Co1 Cr1 Sn2 [P2/m] was studied in DFT (LDA), where its density of states within about 0.4 eV of the Fermi level equals 0.955 states/eV per atom, its spin polarisation near the Fermi level equals -4.08 % and its largest spin moment on one atom equals 2.260 μB. Pb4SSeTe2 [C2/m] (-1.5% uniaxial strain along [100]) was studied in DFT (LDA) (remark: doubtful: the gap is so narrow that the bands may be inverted), where its mean electron effective mass equals 0.10 electron masses. Al1 Ga1 In2 O6 [Cm] was studied in HSE06@PBE, where its calculated band gap equals 3.00 eV. Within DFT-PBEsol, Na2 Nb1 O6 Ta1 [Fm-3m] (+2% uniaxial strain along [110], other dimensions held) is found to have an energy relative to the unstrained cell of 4.740 meV/atom and a uniaxial stress, positive in tension of 6.509 GPa. Within DFT-PBE, CoPtAsI [P3m1] is found to have a net magnetic moment of 0.08 μB per atom. Within DFT-PBEsol, As1 Ca3 Sb1 [Pm-3m] (-2.4% uniaxial strain along [110]) (remark: without LO-TO splitting) is found to have a highest zone-center phonon frequency of 327 cm⁻¹. Within DFT-PBEsol, Mn1 Ni1 Pt1 [P3m1] (remark: not the ground state) is found to have a net magnetic moment of 1.44 μB per atom. Within HSE06@PBE, Cd1 Hg1 Mg2 Te4 [Cm] (-0.75% biaxial strain in the (001) plane) is found to have a calculated smallest direct gap of 1.788 eV. Within DFT-PBE, Al5 Cu3 Pt2 [P4/mmm] (-1.5% biaxial strain in the (001) plane) is found to have a density of states within about 0.2 eV of the Fermi level of 0.275 states/eV per atom, an energy relative to the unstrained cell of 2.769 meV/atom and a mean in-plane stress, positive in tension of -1.937 GPa. C2 Er2 Fe17 [C2/m] was studied in DFT-PBE, where its volume equals 12.5 Å³ per atom. Within DFT-r2SCAN, Ga3 Ni2 [P-3m1] is found to have a density of states within about 0.2 eV of the Fermi level of 0.266 states/eV per atom. Within HSE06@PBE, a free-standing 2D crystal of Ge1 O4 Sn3 is found to have a calculated smallest direct gap of 3.669 eV. HfSe$_{2}$ (hafnium diselenide) [P-3m1] (at 2 GPa) was studied in DFT-PBE (remark: doubtful: the gap is so narrow that the bands may be crossed or inverted), where its calculated band gap equals 0.12 eV. In the lab, HfSe2 (P-3m1) shows a band gap of 1.13 eV (n-type). HfSnGeSi3N8 [Pm] (at 1.5 GPa) was studied in WC, where its mean electron effective mass equals 0.38 electron masses. TiP-type zirconium monoarsenide [P6$_{3}$/mmc] was studied in DFT-PBEsol, where its volume equals 19.9 Å³ per atom. As measured, it has a volume of 20.16 Å³/atom (diffraction). Within DFT-PBEsol, Mo2 Ta2 W1 [Fmmm] (-1.6% uniaxial strain along [001]) is found to have a calculated band gap of 0.00 eV. A sheet of TiSn2Se6 (+1.5% uniaxial strain along a shortest lattice vector) was studied in DFT-PBE, where its work function equals 5.70 eV. Within vdW-DF2, CuPt-ordered Ga2PAs [R3m] (+1.5% biaxial strain in the (11-20) plane) (remark: without LO-TO splitting) is found to have a highest zone-center phonon frequency of 300 cm⁻¹. S1 Se3 Sn2 [C2] was studied in LAK, where its hole mass (harmonic mean over directions) equals 0.528 m_e. Co1 Ir1 Pt1 Ru1 Si8 [Pmm2] (+2.4% biaxial strain in the (001) plane, other dimensions held) was studied in DFT-PBE, where its density of states within about 0.4 eV of the Fermi level equals 0.365 states/eV per atom. Within SCAN, Al1 In1 Sb2 [R3m] (+1.5% biaxial strain in the (0001) plane) is found to have a calculated band gap of 0.48 eV. Within DFT-PBEsol, S1 Se3 Sn6 Te2 [C2/m] (on the lattice of Ge6SSe3Te2) is found to have a density of states within about 0.4 eV of the Fermi level of 0.194 states/eV per atom. Cu1 In1 [R-3m] (at 15 GPa) was studied in DFT-PBEsol, where its volume equals 15.4 Å³ per atom. 1T-hafnium disulfide (+2% uniaxial strain along [1-100], other dimensions held) was studied in DFT (LDA) (remark: doubtful), where its mean electron effective mass equals 0.54 electron masses.